Formula & Space group & Theory & Result & experiment \\
\hline
Pb$_2$Cl$_3$F & P4$_2$/mcm, no. 132 & HSE & enthalpy of formation -1.44 eV/atom & - \\
As2O3 & C2 & r²SCAN+rVV10 & V/N 17.9 Å^3/atom & As2O3 (P21/c): volume = 15.41 Å³/atom (diffraction) \\
MnPdSi & Pnma, no. 62 & r²SCAN & computed band gap 0.00 eV & - \\
TlAu$_3$I$_4$ & P-1, no. 2 & r²SCAN+rVV10 & computed band gap 1.72 eV & - \\